Simulation summary

- tetragonal AlB<sub>4</sub>N<sub>5</sub> in I-4, at 2 GPa: GFN1-xTB (tight binding) V/N 7 Å3/atom
- TiSi3C4 in R3m: GFN1-xTB (tight binding) V/N 11 Å3/atom
- tetragonal Sc<sub>4</sub>AgAl<sub>3</sub> in I4/mmm: HSE06 V/N 20 Å3/atom
- tetragonal ScZrRuCo in P4mm, (100) biaxial strain, ε = +1.2%: HSE06 V/N 16 Å3/atom
- orthorhombic MgYPdSi<sub>2</sub> in F222: r2SCAN V/N 18 Å3/atom
- In in I4/mmm, +3% biaxial strain in the (100) plane: PET-OMat-S (machine-learned potential) V/N 27 Å3/atom; vs measured: unstrained In (I4/mmm): volume = 25.49 Å³/atom (diffraction)
- tetragonal BaIr<sub>2</sub>As<sub>2</sub> in I4/mmm: AM05 V/N 21 Å3/atom
- orthorhombic K<sub>2</sub>AuP in Cmcm: PBEsol V/N 27 Å3/atom; vs measured: volume = 27.90 Å³/atom (diffraction)
- orthorhombic MgZnYSi<sub>2</sub> in Pmmm: LDA V/N 18 Å3/atom
- monoclinic Ca<sub>2</sub>SbN<sub>3</sub> in C2/c: PBEsol V/N 16 Å3/atom
- orthorhombic ZrMnFeP<sub>2</sub> in F222: PBEsol V/N 13 Å3/atom
- In3AlAs2Sb2 in Cmm2, +0.5% uniaxial strain along [010]: PBEsol V/N 30 Å3/atom
- wurtzite GaP in P63mc: PBEsol V/N 20 Å3/atom; vs measured: GaP (F-43m): volume = 20.24 Å³/atom (diffraction)
- L12 CrNi<sub>3</sub>, under uniaxial strain of -2% in the [001] direction: r2SCAN V/N 11 Å3/atom
- trigonal La<sub>2</sub>SSeH<sub>2</sub> in P-3m1: vdW-DF3-opt2 V/N 19 Å3/atom
- trigonal MgPd<sub>3</sub>Co<sub>2</sub> in P-3m1: r2SCAN V/N 14 Å3/atom